First-principles data

Calculations on Cs2 In2 O16 Te6 [P-1, No. 2] with optB86b-vdW yield a V/N of 18 A^3/atom. In experiments on it, the volume is 17.95 Å³/atom (298 K, diffraction).
With DFT-PBEsol, we obtain for siderite (FeCO3) a V/N of 9 A^3/atom. When it is measured, the volume is 9.77 Å³/atom (diffraction).
Calculations on Cu2 O5 S2 Sc2 Sr3 [I4/mmm, No. 139] with SCAN yield a V/N of 15 A^3/atom. When it is measured, the volume is 15.42 Å³/atom (diffraction).
Calculations on Ir1 Se2 [Pnma, No. 62] with DFT-PBE yield a V/N of 20 A^3/atom. As measured, it has a volume of 19.35 Å³/atom (diffraction).
Calculations on LaRu4P12 [Im-3] with r²SCANh yield a V/N of 15 A^3/atom.
With BLYP, we obtain for AlB2-type CrB2 [P6/mmm] a V/N of 8 A^3/atom. In the lab, CrB2 (P6/mmm) shows a volume of 7.82 Å³/atom (diffraction).
Calculations on B1 K1 O2 [R-3c, No. 167] with DFT-HSE06 yield a V/N of 15 A^3/atom. As measured, it has a volume of 14.37 Å³/atom (diffraction).
Calculations on zircon-type DyVO4 with SCAN yield a V/N of 13 A^3/atom. In the lab, it shows a volume of 13.34 Å³/atom (diffraction).
Calculations on A15 Mo3Si with vdW-DF2 yield a V/N of 16 A^3/atom. When it is measured, the volume is 14.58 Å³/atom (diffraction).
With DFT-r2SCAN, we obtain for SrBi2O6 [P-31m] a V/N of 16 A^3/atom. When it is measured, the volume is 15.77 Å³/atom (diffraction).
Calculations on Co1 Li3 Mn1 Ni1 O6 [C2, No. 5] with r²SCAN+D4 yield a V/N of 8 A^3/atom.
With r²SCAN+rVV10, we obtain for Mn4 Nb2 O9 [P-3c1, No. 165] a V/N of 11 A^3/atom. As measured, it has a volume of 11.74 Å³/atom (diffraction).